Simulation summary

Within r2SCAN meta-GGA, ordered Cs0.5K0.25Rb0.25Mg0.5Cd0.5Sb in Fmm2 is found to have a volume of 35.5 Å³/atom. AuZn in P21/m was studied in HSE06 hybrid DFT, where its volume equals 15.9 Å³/atom. In the lab, AuZn (Pm-3m) shows a volume of 15.58 Å³/atom (diffraction). L12 Ni3Au was studied in DFT (PBEsol), where its net moment equals 0.40 μB/atom. In the lab, Ni0.75Au0.25 (alloy, Fm-3m) shows a saturation moment per atom of 0.32 μB (quenched solid solution, from saturation magnetisation extrapolated to 0 K). LiScTe2 in Pmma was studied in r2SCAN meta-GGA, where its energy relative to the P-3m1 order equals 69.19 meV/atom. Within DFT (PBEsol), VTi2Si2C5 in P3m1 is found to have a density of states within about 0.2 eV of the Fermi level of 0.520 states/eV per atom, a shear modulus (Hill average) of 63.03 GPa, a Young's modulus (Hill average) of 170.5 GPa, an elastic constant C11 of 330.9 GPa, an elastic constant C12 of 132.7 GPa and an elastic constant C13 of 127.4 GPa. Within PET-MAD-S 1.6 (machine-learned potential), Pd6SiC2 in P-6 is found to have an elastic constant C11 of 141.2 GPa, an elastic constant C12 of 146.2 GPa, an elastic constant C13 of 118.9 GPa, an elastic constant C33 of 282.6 GPa and an elastic constant C44 of 29.17 GPa. wolframite-type scandium tantalate was studied in HSE06 hybrid DFT, where its calculated smallest direct gap equals 5.753 eV. Within r2SCAN meta-GGA, C16H6Cl2N4 in P21/c (1 GPa) (remark: doubtful: the cell may not be fully relaxed) is found to have a mean electron mass of 2.05 m_e. Within HSE06 hybrid DFT, chalcopyrite zinc silicon arsenide in I-42d (biaxially strained by -2.4% in the (110) plane) is found to have a strain normal to the (110) plane of 1.529 %. C2Cl4N3P in Cmcm (0.5 GPa) was studied in DFT-LDA, where its hole mass (harmonic mean over directions) equals 1.401 m_e. Within HSE06 hybrid DFT, PSeO in I4/mmm is found to have a calculated band gap of 0.00 eV. Within MACE-MPA-0 (machine-learned potential), Ba2MnZnO2SeS in P3m1 is found to have a volume of 23.7 Å³/atom.